r²SCAN run on CsSmCdTe3 in #63 (remark: 4f moments left out) finished: magnetic moment = 0.00 μB/atom
GGA-PBE run on Hf3Nb2Si3 in #193 finished: enthalpy of formation = -0.77 eV atom⁻¹
HSEsol run on NaIn3Te4 in #97 finished: enthalpy of formation = -0.53 eV atom⁻¹
GGA-PBE run on K4NaMn6Sb6 in #139 finished: enthalpy of formation = -0.18 eV atom⁻¹
GGA-PBE run on Nb2MoB2 in #127 finished: calculated E_gap = 0.00 eV
r²SCAN run on Cs3PaO4 in #123 finished: enthalpy of formation = -2.53 eV atom⁻¹
HSE run on Bi2O2S in #129 finished: calculated E_gap = 1.32 eV
GGA-PBE run on Ag2HgO2 in #96 finished: magnetic moment = 0.00 μB/atom
r²SCAN run on LaGaAl3 in I4mm finished: atomic volume = 20.7 A^3/atom
r²SCAN run on Sr2FeRhO6 in P-6m2 finished: magnetic moment = 0.00 μB/atom
r²SCAN+rVV10 run on Sr2CrSbO6 in #225 finished: max. atomic moment = 2.38 Bohr magnetons, magnetization = 0.00 T, energy advantage of parallel spin alignment over the best alternative arrangement = -7.7 meV per magnetic atom [expt.: Sr2CrSbO6 (P-1): ordered moment 2.368 μB (for Cr, 2 K, neutron powder diffraction)]
r²SCAN run on TiMnPd2 in #139 finished: enthalpy of formation = -0.53 eV atom⁻¹
r²SCAN+U run on Sr2Mn2O5 in Ama2 finished: calculated density = 5.07 g/cm³
GGA-PBE run on YNi5 in #191 finished: enthalpy of formation = -0.33 eV atom⁻¹ [expt.: formation enthalpy -204 kJ/mol (298 K, aluminium solution calorimetry)]
r²SCAN run on Li3CaF5 in #63 finished: bulk modulus = 68 GPa
r²SCAN run on Cs3Sc4S8 in #166 finished: calculated E_gap = 0.00 eV
r²SCAN run on Sc2NH3 in P-3m1 finished: calculated density = 3.66 g/cm³, energy relative to competing phases = 37 meV per atom, atomization energy per atom = 4.40 eV atom⁻¹, N(EF) = 0.06 per eV per atom
r²SCAN+rVV10 run on Lu2MnO2I4 in #115 finished: enthalpy of formation = -2.20 eV atom⁻¹
GGA-PBE run on MgAuGa in P-62m finished: bulk modulus = 73 GPa
GGA-PBE run on ZnHfF6 in #225 finished: atomic volume = 16.8 A^3/atom
r²SCAN run on MgPtAu4 in #38 finished: atomic volume = 16.8 A^3/atom
HSE run on SrReO3 in #221 finished: calculated E_gap = 2.43 eV
r²SCAN run on Nb4RhP in #124 finished: enthalpy of formation = -0.51 eV atom⁻¹
r²SCAN+U run on Co3Fe2F15 in #2 finished: calculated smallest direct band-gap energy Eg,dir = 2.53 eV
r²SCAN+U run on AlMoO(PO4)2 in #130 finished: atomic volume = 13.0 A^3/atom [expt.: volume 12.96 Å³/atom (diffraction)]
r²SCAN run on Gd2Ir3Ga in R-3m finished: magnetic moment = 2.37 μB/atom
r²SCAN run on BaRuAsF in #129 finished: enthalpy of formation = -2.09 eV atom⁻¹
r²SCAN run on Gd2TeS2 in Immm finished: calculated density = 5.36 g/cm³, energy relative to competing phases = 6 meV per atom, atomization energy per atom = 5.37 eV atom⁻¹
r²SCAN run on NbMnCo2 in #225 finished: atomic volume = 13.3 A^3/atom
r²SCAN+rVV10 run on GdS2 in P21/c finished: atomic volume = 20.4 A^3/atom
r²SCAN+D4 run on Si(CN)Cl3 in #160 finished: magnetic moment = 0.00 μB/atom
GGA-PBE run on TiNiB2 in #62 finished: magnetic moment = 0.00 μB/atom